When Mg (P63/mmc) at ambient pressure is measured, the resistivity is 3.94 μΩ cm (single crystal, along c, 300 K) and the electron–phonon coupling constant is 0.35 (empirical, from tunnelling, Tc and specific heat). When Mg (hcp, P63/mmc) at ambient pressure is measured, the resistivity is 4.53 μΩ cm (single crystal, in the basal plane). We ran DFT (r2SCAN) on hcp magnesium (under 4 GPa pressure) and found that its ρ$_{ab}$ (phonon-limited, 300 K) is 3.791 μΩ-cm, its ρ$_c$ (phonon-limited, 300 K) is 3.345 μΩ-cm, its electron-phonon coupling parameter is 0.195 and its mean free path of electrons at 300 K is 31.20 nm.
Measurements on MgB2 (P6/mmm) find a resistivity of 9.6 μΩ cm (polycrystal, 300 K), a resistivity of 10 μΩ cm (AlB2 type, 300 K, clean sample) and an electron–phonon coupling constant of 0.9 (by McMillan's formula, from measured Tc and average phonon energy, mu* = 0.1 assumed). When AlB2-type magnesium diboride is calculated with DFT (PBEsol) (remark: doubtful), the ρ$_{ab}$ (phonon-limited, 300 K) is 6.005 μΩ-cm, the ρ$_c$ (phonon-limited, 300 K) is 5.633 μΩ-cm and the electron-phonon coupling parameter is 0.599.
As measured, TaP (I41md) has a resistivity of 77.98 μΩ cm (single crystal, in the basal plane, 300 K, dc transport in a PPMS). We ran DFT (PBEsol) on TaP (tantalum phosphide) (P-6m2) (remark: doubtful) and found that its ρ$_{ab}$ (phonon-limited, 300 K) is 24.93 μΩ-cm, its ρ$_c$ (phonon-limited, 300 K) is 11.37 μΩ-cm, its electron-phonon coupling parameter is 0.072 and its mean free path of electrons at 300 K is 29.41 nm.
When HfTaCN (P3m1) is calculated with DFT (PBEsol), the ρ$_{ab}$ (phonon-limited, 300 K) is 32.28 μΩ-cm, the ρ$_c$ (phonon-limited, 300 K) is 14.63 μΩ-cm, the electron-phonon coupling parameter is 0.350 and the mean free path of electrons at 300 K is 10.37 nm.